Computed values

- Hf2 Ni3 S2 (space group R-3m): DFT-PBEsol volume 14.2 Å³/atom
- Ag1 Al3 (space group Cmmm): DFT (LDA) volume 15.8 Å³/atom
- Lu1 Ru2 Si2 (space group I4/mmm): SevenNet-0 (machine-learned potential) volume 16.4 Å³/atom; vs measured: volume 16.11 Å³/atom (diffraction)
- Al1 Co1 Pt1 Ti1 (space group P4mm): PET-OMat-S (machine-learned potential) volume 14.1 Å³/atom
- NaCl-type lutetium monosulfide: DFT-PBE volume 19.4 Å³/atom; vs measured: volume 19.21 Å³/atom (diffraction)
- A-type scandium(III) oxide: PET-OMAD-S (machine-learned potential) volume 10.8 Å³/atom; vs measured: Sc2O3 (Ia-3): volume 11.89 Å³/atom (296 K, diffraction)
- NaCl-type lithium bromide: DFT-PBEsol volume 19.8 Å³/atom; vs measured: volume 20.81 Å³/atom (diffraction)
- MoTaW2 (space group P4/mmm): DFT-r2SCAN volume 16.3 Å³/atom
- Ge1 O4 Sn1 (space group Cmmm): DFT-PBEsol volume 10.8 Å³/atom
- Mo3 Ta1 (space group P4/mmm): DFT-PBE volume 16.3 Å³/atom
- rock salt calcium monoselenide (space group Fm-3m), -1% equibiaxial strain in (001): DFT-PBEsol volume 24.8 Å³/atom
- Fe2 S1 Se3 (space group Pm): DFT-PBE volume 15.9 Å³/atom
- Al3 Ir1 Ni1 Ru1 (space group P4mm): DFT-PBEsol volume 12.8 Å³/atom
- AlB2-type TaB2 (space group P6/mmm): DFT (LDA) volume 8.8 Å³/atom; vs measured: volume 8.81 Å³/atom (diffraction)
- delta-WN (space group P-6m2): DFT-PBE volume 10.3 Å³/atom; vs measured: volume 10.23 Å³/atom (diffraction)
- CsCl-type PdMg (space group Pm-3m): DFT-r2SCAN volume 15.7 Å³/atom; vs measured: volume 15.78 Å³/atom (diffraction)
- rock salt zirconium(III) nitride (space group Fm-3m): MS2 volume 11.9 Å³/atom; vs measured: volume 11.99 Å³/atom (diffraction)
- Bi2 Ca1 Mg2 (space group P-3m1): PBEsol+D3(BJ) volume 28.0 Å³/atom; vs measured: volume 29.57 Å³/atom (173 K, diffraction)
- Al2 As2 In1 P1 (space group I-4m2), +0.75% equibiaxial strain in (001): GFN1-xTB (tight binding) volume 23.4 Å³/atom
- CuAu-ordered InGaP2 (space group P-4m2), +2% biaxial strain in the (001) plane: GFN1-xTB (tight binding) volume 24.5 Å³/atom
- Hg1 N2 Sr2 (space group I4/mmm): MACE-MPA-0 (machine-learned potential) volume 20.9 Å³/atom
- InBNP (space group P3m1): DFT-PBE volume 14.1 Å³/atom
- α-scandium: DFT-PBEsol volume 23.7 Å³/atom; vs measured: volume 25.00 Å³/atom (diffraction)
- 3C-carborundum (space group F-43m), -2% uniaxial strain parallel to [110]: PBE+D3 (remark: doubtful) volume 10.2 Å³/atom; vs measured: unstrained SiC (F-43m): volume 10.35 Å³/atom (diffraction)